When mercury on the indium site (Hg$_\text{In}$) in orthorhombic InHg$_{2}$CuS$_{4}$ [Pmn2$_{1}$] (at the defect's most favorable μ limit) is calculated with r2SCAN with HSE06 band edges, the defect formation energy with E$_{F}$ halfway between the VBM and CBM is 0.57 eV.

When a carbon atom occupying a nitrogen lattice site (C$_\text{N}$) in monoclinic Ba$_{3}$NF$_{3}$ [P2$_{1}$/m] is calculated with r2SCAN with HSE06 band edges, the number of unpaired electrons in the +1 charge state is 2, the number of unpaired electrons in the 0 charge state is 1 and the number of unpaired electrons in the -1 charge state is 0.00.

When orthorhombic Sc$_{4}$GeTe$_{3}$ (201) [Cmmm] (Sc termination above Sc$_{2}$GeTe$_{3}$) is calculated with r2SCAN, the γ$_{surf}$ is 0.49 J m-2.

We ran r2SCAN+U on the (001) surface of CrNbF6 [I4/mmm] (ending in F over CrNbF4) and found that its average surface stress (f$_{xx}$ + f$_{yy}$)/2 (positive in tension) is 1.2 N/m.

Experimentally, YTe (Fm-3m) has a volume of 28.57 Å³/atom (diffraction). When rock-salt YTe [Fm-3m] is calculated with r2SCAN+rVV10, the V/N is 28.9 Å³ per atom.

We ran r2SCAN on orthorhombic Ru$_{3}$W (010) [Pmmn] (half a layer of Ru termination above WRu) and found that its workfunction is 4.38 eV.

We ran r2SCAN on monoclinic ZnSe$_{2}$O$_{5}$ (010) [C2/c] (2 O termination above ZnO) and found that its energy of occupied surface states above the valence band maximum is 0.18 eV and its average surface stress (f$_{xx}$ + f$_{yy}$)/2 (positive in tension) is -0.2 N/m.

We ran PBE0 on a pair made of a germanium atom occupying an yttrium lattice site and a silicon atom occupying an yttrium lattice site (Ge$_\text{Y}$–Si$_\text{Y}$) in bixbyite Y$_{2}$O$_{3}$ and found that its binding energy of the complex for (Ge$_\text{Y}$-Si$_\text{Y}$)[3+] formed from Ge$_\text{Y}$[+] + Si$_\text{Y}$[2+] (positive = bound) is 0.42 eV, its binding energy of the complex for (Ge$_\text{Y}$-Si$_\text{Y}$)[2+] formed from Ge$_\text{Y}$[+] + Si$_\text{Y}$[+] (positive = bound) is 0.55 eV, its binding energy of the complex for (Ge$_\text{Y}$-Si$_\text{Y}$)[0] formed from Ge$_\text{Y}$[-] + Si$_\text{Y}$[+] (positive = bound) is 1.23 eV and its binding energy of the complex for (Ge$_\text{Y}$-Si$_\text{Y}$)[2-] formed from Ge$_\text{Y}$[-] + Si$_\text{Y}$[-] (positive = bound) is 0.70 eV.

We ran r2SCAN on monoclinic Ga$_{2}$CaO$_{4}$ (001) [P2$_{1}$/c] (2 O termination above O, O, Ga, Ga, CaGa and Ga) and found that its energy of occupied surface states above the valence band maximum is 1.08 eV, its unoccupied surface-state position below the conduction band edge is 0.12 eV and its average surface stress (f$_{xx}$ + f$_{yy}$)/2 (positive in tension) is -1.1 N/m.

When orthorhombic Cu$_{4}$Hf$_{3}$Si$_{4}$ (121) [Immm] (Cu termination above Si) is calculated with r2SCAN, the γ$_{surf}$ is 1.51 J m-2.

When a dilute Ag solute in Hf3Al3N [Fd-3m] is calculated with r2SCAN (remark: it replaces Al), the E$_{sol}$ at the solubility limit is -0.46 eV and the volume change is 1.2 Å³ per solute atom.

We ran r2SCAN on monoclinic Ag$_{2}$Ca$_{3}$Sr$_{2}$ (100) [C2/m] (half a layer of Ca termination above Ca and SrAg) and found that its average surface stress (f$_{xx}$ + f$_{yy}$)/2 (positive in tension) is 0.4 N/m.

When monoclinic YLiKF$_{5}$ (010) [P2$_{1}$/c] (F termination above K, F, F and F, from the bulk band edges) is calculated with r2SCAN, the IP is 8.31 eV.

When the (111) surface of BaBi3 [Pm-3m] (ending in BaBi3 over BaBi3) is calculated with r2SCAN+rVV10, the workfunction is 3.43 eV.

We ran r2SCAN on rhombohedral OsCa$_{3}$LiO$_{6}$ (10$\bar{1}$1) [R$\bar{3}$c] (half a layer of LiCa termination above O) and found that its atom-projected moment m of the Os atoms closest to the surface is 1.12 Bohr magnetons.

We ran r2SCAN+rVV10 with HSE06 band edges on Si vacancy in orthorhombic SiP2 [Pbam] (site 4h at 0.19 0.77 0.5, in the growth that favours it most) and found that its ΔE$_{f}$(q = +1) with the Fermi energy at the VBM is 1.91 eV, its ΔE$_{f}$(q = -1) with the Fermi energy at the VBM is 3.23 eV and its ΔE$_{f}$(q = -2) with the Fermi energy at the VBM is 5.04 eV.

When Li on Ca's site in CaZn3O4 [Cm] is calculated with r2SCAN with HSE06 band edges, the (0/-) CTL above the VBM is 1.23 eV and the (0/-) CTL below the CBM is 1.79 eV.

When an antimony atom occupying a selenium lattice site (Sb$_\text{Se}$) in tetragonal Ga$_{2}$TeSe$_{4}$ [I4/m] is calculated with r2SCAN+rVV10 with HSE06 band edges, the (0/-) CTL above the VBM is 0.54 eV and the (0/-) CTL below the CBM is 1.66 eV.

When a nitrogen atom occupying a tellurium lattice site (N$_\text{Te}$) in orthorhombic SnAg$_{2}$Te$_{2}$S [Cmc2$_{1}$] is calculated with r2SCAN+rVV10 with HSE06 band edges, the ZPL of the conduction-band-to-defect transition (initial charge state 0) is 0.31 eV, the E$_{rel}$ (e⁻ capture at q = 0) is 0.12 eV, the avg. phonon energy (e⁻ capture at q = 0) is 24 meV, the classical energy barrier to non-radiative electron capture by the defect in charge state 0 is 0.08 eV, the PL peak position for radiative electron capture by the 0 charge state is 0.20 eV and the emission linewidth at 300 K for electron capture by the 0 charge state is 0.19 eV.

We ran r2SCAN with HSE06 band edges on a sulfur self-interstitial (S$_\text{i}$) in alpha′-Ga$_{2}$S$_{3}$ [Cc] and found that its ZPL position for hole capture by a center of charge -2 is 1.76 eV, its lattice reorganization energy λ (h⁺ capture, initial q = -2) is 0.74 eV, its average phonon energy for hole capture in charge state -2 is 20 meV, its lower bound on the Huang–Rhys factor S for hole capture in charge state -2 is 37.6, its ΔE$_{b}$ (classical, nonradiative hole capture, q = -2) is 0.36 eV and its luminescence band maximum for radiative capture of a hole by the defect with charge -2 is 1.03 eV.

We ran r2SCAN with HSE06 band edges on Sm on Al's site in Al2AsP [P-4m2] (in the growth that favours it most) and found that its ΔE$_{f}$(q = +1) with the Fermi energy at the VBM is 2.31 eV, its ΔE$_{f}$(q = 0) with the Fermi energy at the VBM is 2.35 eV and its ΔE$_{f}$(q = -1) with the Fermi energy at the VBM is 4.91 eV.

When hexagonal VS (21$\bar{3}$0) [P6$_{3}$/mmc] (S termination above 2 V, S and S, from the bulk band edges) is calculated with HSE06, the IP is 5.41 eV.

We ran r2SCAN on a neutral oxygen monovacancy (V$_\text{O}$) in tetragonal NbRuO$_{4}$ [I4$_{1}$md] (Wyckoff position 8b (0, 0.2, 0.74), in the O-rich limit) and found that its defect formation energy is 4.31 eV.

We ran r2SCAN on a zirconium atom occupying an aluminum lattice site (Zr$_\text{Al}$) in α-Al$_{2}$O$_{3}$ and found that its (+/0) CTL above the VBM is 5.41 eV and its (0/-) CTL above the VBM is 6.57 eV.